First-principles data

## Ta6Nb4Os2Au3 in #65, (010) surface
r2SCAN results
surface energy: 2.48 J/m²

## cubic CsGeCl3 in #221
DD-r2SCANH with spin-orbit coupling results
excess of the least direct gap over the band gap by DD-r2SCANH: 0.00 eV

## Ag2GeS3 in #36
r2SCAN results
volume: 22.4 Å³ per atom
experimental value: volume = 22.06 Å³/atom (diffraction)

## NaPH2 in P21/m
r2SCAN results
magnetic moment: 0.00 μB per atom